First-principles data

PET-MAD-S 1.6 (machine-learned potential) run on Zn₂SnTeSe₃ (Cm) finished: atomic volume = 27.3 Å3/atom
PET-OMAD-S (machine-learned potential) run on ordered Ge₀.₂₅Sn₀.₇₅O₂ (C2/m) finished: atomic volume = 11.4 Å3/atom
PET-OMat-S (machine-learned potential) run on Cu2CdSiS4 (Pmn21) finished: atomic volume = 19.5 Å3/atom; vs experimental value: volume 19.24 Å³/atom (diffraction)
WC run on In₂NAs (Pmc2₁) finished: atomic volume = 21.4 Å3/atom
BEEF-vdW run on HfZrIn intermetallic (P4/nmm), -1.2% biaxial strain in the (110) plane finished: atomic volume = 23.1 Å3/atom
DFT-HSE06 run on boron nitride (F4̄3m), +3.6% uniaxial strain along [001] finished: atomic volume = 6.0 Å3/atom; vs experimental value: unstrained BN (F-43m): volume 5.91 Å³/atom (diffraction)
HSE12 run on Pt₂Pd₂Hg intermetallic (Immm) finished: atomic volume = 15.9 Å3/atom
DFT-PBEsol run on lanthanum bismuth oxide La₂BiO₂ (I4/mmm), -1.6% biaxial strain in the (001) plane finished: atomic volume = 22.4 Å3/atom
DFT-r2SCAN run on calcium cobalt ruthenium germanide CaCoRuGe₂ (I4̄m2) finished: atomic volume = 17.1 Å3/atom
DFT-PBEsol run on Ru₂Ni intermetallic (P3̄m1), +0.8% biaxial strain in the (0001) plane finished: atomic volume = 12.7 Å3/atom
DFT-r2SCAN run on tricalcium dinitride (P3̄m1) finished: atomic volume = 17.2 Å3/atom
DFT-r2SCAN run on Cu₃Zn₂Al intermetallic (Cmmm) finished: atomic volume = 12.6 Å3/atom
DFT-PBEsol run on cadmium diphosphate (C2/m) finished: atomic volume = 12.4 Å3/atom; vs experimental value: Cd2P2O7 (P-1): volume 12.12 Å³/atom (292 K, diffraction)
DFT-HSE06 run on Ga4InAs5 (I-4m2) finished: atomic volume = 24.0 Å3/atom
DFT-r2SCAN run on CuAu₂Zn intermetallic (P4mm) finished: atomic volume = 15.1 Å3/atom
DFT-r2SCAN run on Ti₃IrPdIn₃ intermetallic (P6̄) finished: atomic volume = 17.9 Å3/atom
rVV10 run on stannic sulfide (P2₁) finished: atomic volume = 29.1 Å3/atom
DFT (LDA) run on MgGa2Se2Te2 (P1) finished: atomic volume = 27.5 Å3/atom
PET-OMAD-S (machine-learned potential) run on Rb2LuGaBr5Cl (P1) finished: atomic volume = 33.4 Å3/atom
MACE-MPA-0+D3(BJ) (machine-learned potential) run on HgGeF6 (R-3) finished: atomic volume = 13.8 Å3/atom
DFT (LDA) run on MgAg₂GeS₄ (P4̄2m) finished: atomic volume = 21.0 Å3/atom
DFT-HSE06 run on cubic cadmium difluoride finished: atomic volume = 13.4 Å3/atom; vs experimental value: volume 13.03 Å³/atom (diffraction)
AM05 run on yttrium ruthenium gallium silicide YRu₂GaSi (I4mm) finished: atomic volume = 16.8 Å3/atom
mBEEF run on lithium yttrium sulfide LiYS₂ (I4₁/amd), +0.8% biaxial strain in the (001) plane finished: atomic volume = 20.8 Å3/atom